DFT results

NiAg27In4 (space group Pm-3m) was studied in DFT (r2SCAN), where its total magnetic moment per atom equals 0.00 μB/atom.
Within DFT (r2SCAN), Th4N5H (space group P2/m) is found to have a heat of formation of -1.71 eV per atom.
Within PBE0, GdAl23Si6O48 (space group Pm) (remark: the magnetic order is undecided) is found to have a maximum local magnetic moment of 6.81 μB and a volume magnetization μ_0M of 0.11 T.
Within DFT (r2SCAN), the (011) Ta3AuBi12O28 surface (space group P1, No. 1) is found to have a surface energy γ of 0.52 J/m2.
Co13Ni16 (space group I-43m) was studied in DFT (r2SCAN), where its heat of formation equals 0.06 eV per atom.
IrRh2S4 (space group C2/m, No. 12) was studied in r2SCAN+rVV10, where its heat of formation equals -0.60 eV per atom.
Within hybrid DFT (HSE06), Mn16ZnSr7F48 (space group P3, No. 143) is found to have a ρ of 3.79 g/cm³ and a decomposition energy ΔE_d (compound minus competing phases) of 29 meV per atom.
the (30-31) CuNi2Mg3La3 surface (space group P-62m, No. 189) (spin-unpolarized) was studied in DFT (r2SCAN), where its surface energy γ equals 0.97 J/m2.
Al4Pt2Ir4NbTa5Sb2 (space group C222, No. 21) was studied in hybrid DFT (HSE06), where its calculated electronic band gap E_g with SOC included equals 0.69 eV.
alpha-AlCaF5 was studied in hybrid DFT (HSE06), where its calculated lowest direct bandgap equals 9.64 eV.
the (11-20) AlOsRu6Zr6 surface (space group R-3, No. 148) was studied in DFT (r2SCAN), where its surface energy γ equals 2.56 J/m2.
Co5Pa (space group F-43m, No. 216) was studied in DFT (r2SCAN), where its mean atomic volume equals 13.4 Å³ per atom.
Within hybrid DFT (HSE06), Ni5Ga2O8 (space group Immm) is found to have a calculated VBM–CBM gap of 3.56 eV.
Within hybrid DFT (HSE06), Nb3La3O11 (space group Pnnn, No. 48) is found to have a calculated lowest direct bandgap of 1.28 eV.
TaSbO5 (space group Cc, No. 9) was studied in r2SCAN+rVV10, where its mean atomic volume equals 11.6 Å³ per atom.
Ti4KO3N2 (space group R-3m, No. 166) was studied in r2SCAN+rVV10, where its shear modulus G equals 119 GPa and its modulus of elasticity in tension equals 297 GPa.
the (10-1) Pb5NaCs6Br18 surface (space group P-1, No. 2) was studied in r2SCAN+rVV10, where its surface energy γ equals 0.27 J/m2.
BiSiAsO6 (space group P312, No. 149) was studied in DFT (r2SCAN), where its heat of formation equals -1.90 eV per atom.
Within r2SCANh, GaAg15BP15N32 (space group I-4, No. 82) is found to have a heat of formation of -0.17 eV per atom.
ZnInAlO4 (space group Cmcm) was studied in DFT (r2SCAN), where its total magnetic moment per atom equals 0.00 μB/atom.
When CuLi2O2 (Immm) is measured, the volume is 9.85 Å³/atom (diffraction). Within r2SCAN+U+rVV10, CuLi2O2 (space group Immm, No. 71) is found to have a mean atomic volume of 9.6 Å³ per atom.
the (0001) WZr15O9N16 surface (space group R3, No. 146) was studied in DFT (r2SCAN) (remark: may be polar), where its surface energy γ equals 1.77 J/m2.
Mn2ZnCaN4 (space group R3m, No. 160) was studied in DFT (r2SCAN), where its bulk modulus K equals 194 GPa.
V_Si^{0} in Lu2Si2O7 (space group C2/m, No. 12) (under silicon-rich conditions) was studied in DFT (r2SCAN), where its E_f equals 14.10 eV.
Within r2SCAN+U, RbPbLaF6 (space group Imm2) is found to have a total magnetic moment per atom of 0.00 μB/atom.
Within r2SCAN+rVV10, against HSE06's band edges, H_i in IrSiTe3 (space group R-3, No. 148) (remark: relaxed again to a c axis 7% longer than its try's) is found to have a position of the defect's donor level below E_CBM of 0.92 eV, an acceptor level above the VBM of 0.55 eV, a deepest defect level measured from the nearest band edge of 0.55 eV and a formation energy of interstitial H⁺ with the Fermi level at the valence band maximum of 1.16 eV.
RuAl3O6 (space group P2, No. 3) was studied in DFT (r2SCAN), where its total magnetic moment per atom equals 0.00 μB/atom.
Within DFT (r2SCAN), BaSrTiO4 (space group Pnma) is found to have a shear modulus G of 66 GPa and a modulus of elasticity in tension of 168 GPa.
The (312) surface of HfTiRh2 (space group I4/mmm) was studied in DFT (r2SCAN), where its WF equals 3.84 eV.
V_O in HfLi2O3 (space group C2/c, No. 15) was studied in r2SCAN, against HSE06's band edges, where its thermal ionisation energy of the V_O donor to the conduction band equals 1.44 eV and its acceptor level above the VBM equals 5.87 eV.
Within the study of doping limits (r2SCAN+rVV10, against HSE06's band edges), HfS2 (space group R-3m, No. 166) is found to have a p-type dopability limit above the valence band edge of 0.70 eV and an n-type Fermi-level limit below E_C of -1.23 eV.
Within DFT (r2SCAN), WO3 (space group Amm2, No. 38) is found to have a shear modulus G of 69 GPa and a modulus of elasticity in tension of 182 GPa.